Experiment gives CsPbF3 (Pm-3m) a volume of 21.77 Å³/atom (diffraction). PBEsol gives cubic caesium lead fluoride an atomic volume of 22 Å³/atom. SevenNet-l3i5 (machine-learned potential) gives BaHfO₂F₂ (R3m) an atomic volume of 15 Å³/atom. PBEsol predicts that hafnium zirconate (HfZrO₄) (Pc) (P = 4 GPa) has an atomic volume of 11 Å³/atom. r2SCAN gives hafnium titanium iridium silicide (Hf₂Ti₅IrSi₈) (Pm) ((010) biaxial strain, ε = +2.4%) an atomic volume of 16 Å³/atom.